{"formula": "rhombohedral magnesium tin zinc oxide (Mg2SnZn2O5)", "sg": "R3m, no. 160", "xc": "MACE-MPA-0 (machine-learned potential)", "volume [Å³ per atom]": 13}
{"formula": "hexagonal YbHgSn intermetallic", "sg": "P6_3mc, no. 186", "case": "+1% isotropic strain within the (0001) plane", "xc": "HSE06", "volume [Å³ per atom]": 27}
{"formula": "tetragonal ZnO (zinc monoxide)", "sg": "I4cm, no. 108", "case": "-3% isotropic strain within the (110) plane", "xc": "Tersoff (force field)", "remark": "doubtful: it relaxed to a cell whose proportions differ from the given one's by over 8%", "volume [Å³ per atom]": 14, "expt.": "unstrained ZnO (P63mc): volume 11.80 Å³/atom (diffraction)"}
{"formula": "trigonal ZrSSe", "sg": "P3m1, no. 156", "case": "pressurized to 1.5 GPa", "xc": "LDA", "volume [Å³ per atom]": 21}
{"formula": "tetragonal Y3Ga intermetallic", "sg": "P4/mmm, no. 123", "xc": "r2SCAN", "volume [Å³ per atom]": 28}
{"formula": "orthorhombic barium calcium zinc oxide (Ba2CaZnO4)", "sg": "Cmmm, no. 65", "xc": "PBEsol", "volume [Å³ per atom]": 17}
{"formula": "orthorhombic potassium lithium antimonide (KLi2Sb)", "sg": "Amm2, no. 38", "xc": "PBEsol", "remark": "doubtful: the cell's symmetry or starting geometry may have kept it from a lower structure", "volume [Å³ per atom]": 29}
{"formula": "Ta2RhRu", "sg": "P4/mmm", "xc": "r2SCAN", "volume [Å³ per atom]": 16}
{"formula": "cubic W6PtAg intermetallic", "sg": "Pm-3, no. 200", "xc": "optB88-vdW", "volume [Å³ per atom]": 16}
{"formula": "SrRuZnH6", "sg": "R3m", "xc": "PBE0", "volume [Å³ per atom]": 11}
{"formula": "L12 titanium trialuminide", "case": "+0.5% isotropic strain within the (001) plane", "xc": "PET-MAD-S 1.6 (machine-learned potential)", "volume [Å³ per atom]": 16}
{"formula": "trigonal indium gallium nitride (In2GaN3)", "sg": "P-3m1, no. 164", "case": "+2% isotropic strain within the (0001) plane", "xc": "PET-OMat-S+D3(BJ) (machine-learned potential)", "volume [Å³ per atom]": 12}
{"formula": "tetragonal LuScAs2O8", "sg": "I-4m2, no. 119", "xc": "LDA", "volume [Å³ per atom]": 12}
{"formula": "GeSi5C2", "sg": "Pmm2", "xc": "mBEEF", "volume [Å³ per atom]": 15}
{"formula": "TlHgRhI6", "sg": "P312", "xc": "PET-MAD-S 1.6 (machine-learned potential)", "volume [Å³ per atom]": 40}
{"formula": "ScGa2AlN4", "sg": "P3m1", "case": "-3% biaxial strain in the (0001) plane", "xc": "LDA", "volume [Å³ per atom]": 11}
{"formula": "orthorhombic Mo4Pt3Cu intermetallic", "sg": "Cmm2, no. 35", "xc": "PBEsol", "volume [Å³ per atom]": 15}
{"formula": "trigonal ZnAs2 (zinc diarsenide)", "sg": "P-3m1, no. 164", "xc": "HSE06", "volume [Å³ per atom]": 19, "expt.": "ZnAs2 (P21/c): volume 23.29 Å³/atom (diffraction)"}
{"formula": "monoclinic Co2SbAsS2", "sg": "P2_1, no. 4", "xc": "PET-OMat-S+D3(BJ) (machine-learned potential)", "volume [Å³ per atom]": 15}
{"formula": "orthorhombic Co6Zn3Si2Ge", "sg": "Cmmm, no. 65", "xc": "rMS-RPBEl", "volume [Å³ per atom]": 11}
{"formula": "tetragonal beryllium silver titanium oxide (BeAg2TiO4)", "sg": "I-42m, no. 121", "xc": "PBEsol", "volume [Å³ per atom]": 12}
{"formula": "rhombohedral Ag5Sn intermetallic", "sg": "R32, no. 155", "case": "+3.6% isotropic strain within the (10-10) plane", "xc": "HSE12s", "volume [Å³ per atom]": 19}
{"formula": "ilmenite-type calcium metastannate", "case": "-1% isotropic strain within the (0001) plane", "xc": "rigid-ion Morse (force field)", "volume [Å³ per atom]": 13, "expt.": "unstrained CaSnO3 (R-3): volume 13.29 Å³/atom (diffraction)"}
{"formula": "monoclinic GaAl3P3Sb", "sg": "Cm, no. 8", "case": "uniaxially strained by -3% along [010]", "xc": "r2SCAN-L", "volume [Å³ per atom]": 22}